Simulation summary

| Crystal | Symmetry | Case | Functional | Volume [Å³ per atom] | observed |
|---|---|---|---|---|---|
| Fe₃Si (triiron silicide) | Fm-3m | ε_[110] = -1.2%, uniaxial | rMS-RPBEl | 11 | unstrained Fe3Si (Fm-3m): volume = 11.34 Å³/atom (diffraction) |
| zinc-blende GaN | F-43m | at 12 GPa | PET-OMat-S (machine-learned potential) | 11 | GaN (P63mc) at ambient pressure: volume = 11.52 Å³/atom (diffraction) |